DFT results

Crystal; Symmetry; System; Theory; Remark; Result; observed
Si3Ge2Sn; P3m1; Pb(Sn) (next to 3 Ge and 1 Si), 25% Pb; DFT (PBEsol); -; "a-axis length 4.038 Å; cell length c 19.82 Å; mean dopant–neighbour distance over the 4 closest atoms 2.612 Å; relative change in volume per atom 0.708 %"; -
Ni4SnSi3; Pmm2; -; DFT (r2SCAN); doubtful: the k-mesh, or the interpolation on it, may be too coarse; "a-axis length 3.338 Å; lattice constant b 6.270 Å"; -
Zr4Al2CS; P-3m1; N substituting for C, 1 in 4; DFT (PBEsol); -; "a-axis length 3.314 Å; cell length c 14.98 Å; mean dopant–neighbour distance over the 6 closest atoms 2.275 Å; relative change in volume per atom -0.821 %"; -
ZrTi2N3; I4/mmm; -; DFT (PBE); -; "a-axis length 3.109 Å; cell length c 13.15 Å"; -
LaNbO4; I4_1/a; -; DFT (PBEsol); -; "a-axis length 5.368 Å; cell length c 11.49 Å; ρ 5.937 g/cc; mean nearest-neighbor separation 1.969 Å; average nearest-neighbor distance around La (CN = 8) 2.483 Å"; LaNbO4 (monoclinic, C2/c): density = 5.906 g/cm³ (powder, X-ray density, XRD unit cell)
AlN; -; (0001)-oriented film, about 15 Å thick; DFT (PBE); -; "a-axis length 3.316 Å; mean nearest-neighbor separation 1.915 Å; z_max − z_min of the atomic positions 12.63 Å"; -
A15 Nb3Pb; -; Ga(Pb), 1 in 8; DFT (r2SCAN); -; "a-axis length 5.329 Å; mean dopant–neighbour distance over the 12 closest atoms 2.879 Å; relative change in volume per atom -1.180 %"; -
MoZrS4; P-6m2; -; PBE+D3(BJ); -; "a-axis length 3.336 Å; cell length c 12.03 Å"; -
rock-salt PbSe; Fm-3m; Ga substituting for Pb, 1 in 16; DFT (r2SCAN); -; "a-axis length 6.144 Å; mean dopant–neighbour distance over the 6 closest atoms 2.937 Å; relative change in volume per atom -1.662 %"; -
YFeNi4; P-6m2; -; DFT (PBEsol); -; "a-axis length 4.864 Å; cell length c 3.882 Å; ρ 7.922 g/cc; mean nearest-neighbor separation 2.464 Å; average nearest-neighbor distance around Ni (CN = 6) 2.403 Å"; -
Al3AsSb2; Cm; -; DFT (r2SCAN); -; "a-axis length 7.360 Å; lattice constant b 12.76 Å; cell length c 4.254 Å"; -
Mo3Fe3Al2C2; P-4m2; Cr substituting for Mo (site 2 of 2), 8.33% Cr; DFT (PBE); -; "a-axis length 3.980 Å; cell length c 7.914 Å; mean dopant–neighbour distance over the 2 closest atoms 1.899 Å; relative change in volume per atom -1.082 %"; -
antiperovskite Ca3PbO; -; -; DFT (PBE); -; "a-axis length 4.873 Å; ρ 4.929 g/cc; mean nearest-neighbor separation 2.638 Å; average nearest-neighbor distance around Pb (CN = 12) 3.445 Å"; a = 4.847 Å (antiperovskite)
YBiTe3; R3m; I(Te) (next to 3 Bi and 3 Y), under +0.8% of biaxial strain in the (0001) plane, 8.33% I; PBE+D3(BJ); -; "a-axis length 4.358 Å; cell length c 30.73 Å; mean dopant–neighbour distance over the 6 closest atoms 3.361 Å; relative change in volume per atom 0.664 %"; -
InAlNSb; R3m; O(N), 1 in 7; DFT-LDA; -; "a-axis length 3.876 Å; cell length c 19.44 Å; ⟨d_NN⟩ at the dopant site 1.782 Å; relative change in volume per atom 1.094 %"; -
AuGa; -; (001) film, about 9 Å thick; DFT (PBEsol); -; "a-axis length 3.656 Å; lattice constant b 6.032 Å; mean nearest-neighbor separation 2.607 Å; z_max − z_min of the atomic positions 8.498 Å"; -
romarchite (SnO); -; Sb(Sn), 1 in 16; PBE+D3(BJ); -; "a-axis length 3.827 Å; cell length c 4.673 Å; mean dopant–neighbour distance over the 4 closest atoms 2.123 Å; relative change in volume per atom -1.958 %"; -
Ni6MnSe8; Fm-3m; -; DFT (PBE); -; a-axis length 9.998 Å; -
Sn2SiS4; P2_1/c; -; rev-vdW-DF2; -; "a-axis length 8.210 Å; lattice constant b 8.249 Å; cell length c 11.16 Å; β angle of the conventional unit cell 116.6 degrees"; -
η-W3Mn3C; -; -; DFT (PBEsol); -; a-axis length 11.01 Å; -
SnPtSe4; P2/m; -; PBE+D3(BJ); -; "a-axis length 5.354 Å; lattice constant b 3.823 Å; cell length c 6.589 Å; ρ 7.754 g/cc; mean nearest-neighbor separation 2.567 Å; β angle of the conventional unit cell 90.94 degrees"; -
CdSbS2Br; C2/m; -; DFT (PBE); -; "a-axis length 13.22 Å; lattice constant b 3.971 Å; cell length c 9.842 Å; ρ 4.865 g/cc; mean nearest-neighbor separation 2.611 Å; β angle of the conventional unit cell 91.58 degrees"; a = 12.938 Å (293.15 K, X-ray diffraction, on the paper's own axes)
Na2MnCl4; Pbam; -; DFT (PBEsol); -; "a-axis length 6.897 Å; lattice constant b 11.76 Å; cell length c 3.810 Å; ρ 2.608 g/cc; mean nearest-neighbor separation 2.579 Å; shortest interatomic contact 2.454 Å"; a = 6.93, b = 11.86, c = 3.86 Å (diffraction, on the paper's own axes), density = 2.54 g/cm³ (Sr2PbO4 type, single crystal, X-ray density)
TiHf2NbC4; C2/m; -; DFT (PBEsol); -; "a-axis length 10.54 Å; lattice constant b 3.177 Å; cell length c 5.497 Å; ρ 9.998 g/cc; mean nearest-neighbor separation 2.223 Å; β angle of the conventional unit cell 100.0 degrees"; -
ZrTiSi4; F222; As(Si) (next to 9 Si, 2 Ti and 3 Zr), 25% As; DFT (PBEsol); -; "a-axis length 4.959 Å; lattice constant b 8.529 Å; cell length c 8.772 Å; mean dopant–neighbour distance over the 14 closest atoms 2.912 Å; relative change in volume per atom 2.441 %"; -
VO2; -; (001) film, about 7 Å thick; DFT (PBE); -; "a-axis length 6.489 Å; lattice constant b 6.489 Å; mean nearest-neighbor separation 1.835 Å; z_max − z_min of the atomic positions 5.660 Å"; -
L12 LaSn3; Pm-3m; Ce substituting for La, 1 in 8; DFT (r2SCAN); -; "a-axis length 4.789 Å; mean dopant–neighbour distance over the 12 closest atoms 3.351 Å; relative change in volume per atom -0.800 %"; -
MgNi4S8; R-3m; Zn(Ni) (site 2 of 2), 1 in 8; DFT (PBE); -; "a-axis length 6.810 Å; cell length c 18.09 Å; mean dopant–neighbour distance over the 6 closest atoms 2.436 Å; relative change in volume per atom 2.496 %"; -
HfSnO4; P-42_1m; -; DFT (r2SCAN); -; "a-axis length 4.792 Å; cell length c 6.427 Å; ρ 8.126 g/cc; mean nearest-neighbor separation 2.065 Å; average nearest-neighbor distance around O (CN = 3) 2.076 Å"; -
MgCdSTe; P3m1; under +1% of biaxial strain in the (0001) plane (on the ordered crystal's own axes); DFT (PBE); -; "a-axis length 4.427 Å; cell length c 7.096 Å"; -
B2AlAsSb2; P3m1; -; DFT (PBEsol); -; "a-axis length 3.785 Å; cell length c 9.448 Å"; -
Al5P3As2; Imm2; -; DFT (PBEsol); -; "a-axis length 3.929 Å; lattice constant b 19.63 Å; cell length c 5.550 Å; ρ 2.930 g/cc; mean nearest-neighbor separation 2.387 Å; average nearest-neighbor distance around P (CN = 4) 2.378 Å"; -